Benchmark for (C6H8N2)(C6Br2F4) (P-1)

### Volume
| source | value | notes |
|---|---|---|
| r2SCAN+rVV10 | 11.52 Å³/atom | calculated |
| experiment | 12.06 Å³/atom | 106 K, diffraction |